Calculated properties

Compound & Space group & measured & Method & Formation energy [eV/atom] \\
\hline
marcasite-type FeSe$_2$ & Pnnm & formation enthalpy -108.7 kJ/mol (powder, 298.15 K, assessed thermochemical data) & vdW-DF3-opt2 & -0.4 \\